PBE run on Gd3LaO6 [Pm] finished: unit-cell parameter a = 6.012 angstrom, lattice parameter b = 3.781 angstrom, cell parameter along the c axis = 6.605 angstrom, density ρ = 7.815 g/cm^3, mean nearest-neighbor separation = 2.320 angstrom, interaxial angle β in the conventional cell = 90.32 °
PBEsol run on GaO6Sr2Ta [I4/m], -1% uniaxial strain along [001] finished: unit-cell parameter a = 5.568 angstrom, cell parameter along the c axis = 7.856 angstrom, density ρ = 7.116 g/cm^3, mean nearest-neighbor separation = 2.099 angstrom, minimum first-shell distance around O = 1.957 angstrom, first-shell O bond distance (max.) = 1.988 angstrom [measured: unstrained GaO6Sr2Ta (I4/m): a = 5.575, c = 7.895 Å (295 K, neutron powder diffraction)]
PBE run on HfMg4O8Si [C2/m], -1% uniaxial strain along [010] finished: unit-cell parameter a = 10.47 angstrom, lattice parameter b = 5.911 angstrom, cell parameter along the c axis = 6.021 angstrom, density ρ = 4.696 g/cm^3, mean nearest-neighbor separation = 1.912 angstrom, minimum first-shell distance around O = 1.799 angstrom
PBEsol run on PbS5Sn4 [I4/mmm], -0.8% biaxial strain in the (001) plane finished: unit-cell parameter a = 4.049 angstrom, cell parameter along the c axis = 28.92 angstrom, density ρ = 5.900 g/cm^3, mean nearest-neighbor separation = 2.841 angstrom, minimum first-shell distance around S = 2.828 angstrom, first-shell S bond distance (max.) = 2.964 angstrom [measured: unstrained PbS5Sn4 (montesite): density 5.66 g/cm³ (natural, massive; species status uncertain)]
PBE run on RhCo [R-3m] finished: unit-cell parameter a = 2.641 angstrom, cell parameter along the c axis = 12.72 angstrom, density ρ = 10.50 g/cm^3, mean nearest-neighbor separation = 2.611 angstrom, minimum first-shell distance around Rh = 2.611 angstrom, first-shell Rh bond distance (max.) = 2.641 angstrom
LDA run on MgZnO2 [R-3m], -1.5% biaxial strain in the (0001) plane finished: unit-cell parameter a = 2.929 angstrom, cell parameter along the c axis = 14.59 angstrom, density ρ = 5.593 g/cm^3, mean nearest-neighbor separation = 2.072 angstrom, minimum first-shell distance around Zn = 2.104 angstrom, first-shell Zn bond distance (max.) = 2.104 angstrom
PBEsol run on spinel Lu2MgS4 finished: unit-cell parameter a = 10.87 angstrom, density ρ = 5.193 g/cm^3, mean nearest-neighbor separation = 2.519 angstrom [measured: a = 10.949 Å (diffraction)]
PBEsol run on Bi2Ga4PSb [I-42m] finished: unit-cell parameter a = 6.031 angstrom, cell parameter along the c axis = 12.12 angstrom, density ρ = 6.403 g/cm^3, mean nearest-neighbor separation = 2.510 angstrom, minimum first-shell distance around Bi = 2.697 angstrom, first-shell Bi bond distance (max.) = 2.697 angstrom
PBEsol run on Ge9Sn [R3m] finished: unit-cell parameter a = 4.078 angstrom, cell parameter along the c axis = 50.01 angstrom, density ρ = 5.341 g/cm^3, mean nearest-neighbor separation = 2.473 angstrom
PBEsol run on ScSbGe2Te2 [P4mm], -0.5% biaxial strain in the (001) plane finished: unit-cell parameter a = 3.894 angstrom, cell parameter along the c axis = 9.108 angstrom, density ρ = 6.818 g/cm^3, mean nearest-neighbor separation = 2.895 angstrom, minimum first-shell distance around Ge = 2.754 angstrom, first-shell Ge bond distance (max.) = 2.941 angstrom
PBEsol run on LaScO3 [P2/m] finished: unit-cell parameter a = 5.895 angstrom, lattice parameter b = 3.716 angstrom, cell parameter along the c axis = 6.303 angstrom, density ρ = 5.585 g/cm^3, mean nearest-neighbor separation = 2.178 angstrom, interaxial angle β in the conventional cell = 92.86 ° [measured: LaScO3 (perovskite, Pnma): density 5.786 g/cm³ (from unit-cell volume)]
PBE+U run on CaFeO4Si [Pnma] finished: unit-cell parameter a = 11.30 angstrom, lattice parameter b = 6.472 angstrom, cell parameter along the c axis = 4.924 angstrom